Simulation summary

* CaOSZn [P6₃mc]: HSE06 calculated smallest direct band-gap energy E_g,dir 4.11 eV [experiment: band gap 4.27 eV (powder, diffuse reflectance)]
* Cd4Ni3Co2Se9 [C2]: r2SCAN calculated smallest direct band-gap energy E_g,dir 0.54 eV
* AlSiTe₄Tl [I222]: HSEsol calculated smallest direct band-gap energy E_g,dir 1.90 eV, crystal density 5.52 g/cm^3, formation energy with respect to competing phases -12 meV/atom
* KO₄PbV [Ama2]: r2SCAN calculated smallest direct band-gap energy E_g,dir 3.02 eV